Computed values

compound & space group & case & functional & remark & result & experiment \\
\hline
trigonal ScIn$_{2}$N$_{3}$ & P-3m1 & -0.5% biaxial strain in the (0001) plane & PET-OMat-S+D3(BJ) (machine-learned potential) & - & average κ$_{L}$ at room temperature 10.26 W/mK; κ$_{ph}$(300 K) perpendicular to the c axis 10.58 W/mK; κ$_{ph}$ ∥ c at room temperature 9.612 W/mK; directionally averaged lattice thermal conductivity at room temperature without isotope scattering 10.27 W/mK & - \\
trigonal Mg$_{2}$Hg$_{3}$Zn$_{3}$Se$_{8}$ & P3m1 & - & DFT-PBEsol & doubtful & average κ$_{L}$ at room temperature 1.419 W/mK; κ$_{ph}$ ∥ c at room temperature 0.580 W/mK; directionally averaged lattice thermal conductivity at room temperature without isotope scattering 1.452 W/mK & - \\
tetragonal AlBP$_{2}$ & P-4m2 & +0.5% biaxial strain in the (001) plane & PET-OMAD-S (machine-learned potential) & - & average κ$_{L}$ at room temperature 93.64 W/mK; κ$_{ph}$(300 K) perpendicular to the c axis 101.1 W/mK; κ$_{ph}$ ∥ c at room temperature 78.65 W/mK; directionally averaged lattice thermal conductivity at room temperature without isotope scattering 95.03 W/mK & - \\
HfO2 & P42/nmc & - & PET-OMat-S+D3(BJ) (machine-learned potential) & - & average κ$_{L}$ at room temperature 4.275 W/mK; κ$_{ph}$(300 K) perpendicular to the c axis 4.463 W/mK; κ$_{ph}$ ∥ c at room temperature 3.897 W/mK; directionally averaged lattice thermal conductivity at room temperature without isotope scattering 4.279 W/mK & HfO2 (phase not stated): thermal conductivity 1.1 W/(m K) (298 K), thermal conductivity 1.14 W/(m K) (298 to 698 K), thermal conductivity 1.7 W/(m K) (298 K, typical insulator ceramic, specific gravity 9.0) \\
orthorhombic Sc$_{2}$AlN$_{3}$ & Immm & at 10 GPa & PET-OMat-S (machine-learned potential) & - & average κ$_{L}$ at room temperature 15.43 W/mK; directionally averaged lattice thermal conductivity at room temperature without isotope scattering 15.44 W/mK & - \\
orthorhombic thallium oxychloride (TlOCl) & Pmmn & - & PET-OMat-S+D3(BJ) (machine-learned potential) & - & average κ$_{L}$ at room temperature 3.530 W/mK; directionally averaged lattice thermal conductivity at room temperature without isotope scattering 3.549 W/mK & - \\
perovskite potassium zinc fluoride & - & - & DFT (r2SCAN) & - & average κ$_{L}$ at room temperature 3.307 W/mK; directionally averaged lattice thermal conductivity at room temperature without isotope scattering 3.319 W/mK & thermal conductivity 5.5 W/(m K) (295 K) \\
tetragonal ScAlN$_{2}$ & P-4m2 & at 6 GPa & PET-MAD-S 1.6 (machine-learned potential) & - & average κ$_{L}$ at room temperature 95.03 W/mK; κ$_{ph}$(300 K) perpendicular to the c axis 108.7 W/mK; κ$_{ph}$ ∥ c at room temperature 67.76 W/mK; directionally averaged lattice thermal conductivity at room temperature without isotope scattering 95.11 W/mK & - \\
Mg4CdZnO6 & P-3m1 & -0.8% uniaxial strain along [0001] & DFT (r2SCAN) & doubtful: the result may have an error that comes from the set-up or the analysis & average κ$_{L}$ at room temperature 9.916 W/mK; κ$_{ph}$ ∥ c at room temperature 5.857 W/mK; directionally averaged lattice thermal conductivity at room temperature without isotope scattering 10.26 W/mK & - \\
cubic Mg$_{3}$ZnO$_{4}$ & P-43m & at 8 GPa & DFT (r2SCAN) & - & average κ$_{L}$ at room temperature 43.95 W/mK; directionally averaged lattice thermal conductivity at room temperature without isotope scattering 47.97 W/mK & - \\
tetragonal HgCd$_{3}$S$_{4}$ & P-4m2 & - & PET-OMAD-S (machine-learned potential) & - & average κ$_{L}$ at room temperature 2.746 W/mK; κ$_{ph}$(300 K) perpendicular to the c axis 3.160 W/mK; κ$_{ph}$ ∥ c at room temperature 1.917 W/mK; directionally averaged lattice thermal conductivity at room temperature without isotope scattering 2.799 W/mK & - \\
rhombohedral GaAlB$_{2}$N$_{4}$ & R3m & -0.5% biaxial strain in the (0001) plane & PET-OMAD-S (machine-learned potential) & - & average κ$_{L}$ at room temperature 43.86 W/mK; κ$_{ph}$(300 K) perpendicular to the c axis 54.69 W/mK; directionally averaged lattice thermal conductivity at room temperature without isotope scattering 45.98 W/mK & - \\
15R-zinc sulfide & R3m & - & PET-MAD-S 1.6 (machine-learned potential) & doubtful: a label or description may not fit the structure that was computed & average κ$_{L}$ at room temperature 34.02 W/mK; κ$_{ph}$(300 K) perpendicular to the c axis 35.64 W/mK; κ$_{ph}$ ∥ c at room temperature 30.79 W/mK; directionally averaged lattice thermal conductivity at room temperature without isotope scattering 37.86 W/mK & ZnS (phase not stated): thermal conductivity 0.26 W/(cm K), or 26 W/(m K) (300 K); ZnS (wurtzite, P63mc): thermal conductivity 27 W/(m K) (in the basal plane); ZnS (zincblende, F-43m): thermal conductivity 26.4 W/(m K) (273 K, mineral) \\
wolframite-type magnesium tungstate & - & - & DFT-PBEsol & doubtful: two programs disagree under PBEsol & average κ$_{L}$ at room temperature 7.026 W/mK; directionally averaged lattice thermal conductivity at room temperature without isotope scattering 7.089 W/mK & - \\
orthorhombic Al$_{4}$P$_{3}$As & Amm2 & -4.5% biaxial strain in the (010) plane & PET-OMat-S (machine-learned potential) & - & average κ$_{L}$ at room temperature 40.10 W/mK; directionally averaged lattice thermal conductivity at room temperature without isotope scattering 40.10 W/mK & - \\
rhombohedral Si$_{3}$GeO$_{8}$ & R-3 & - & DFT (r2SCAN) & doubtful: two programs disagree under PBEsol & average κ$_{L}$ at room temperature 15.64 W/mK; κ$_{ph}$ ∥ c at room temperature 18.30 W/mK; directionally averaged lattice thermal conductivity at room temperature without isotope scattering 15.97 W/mK & - \\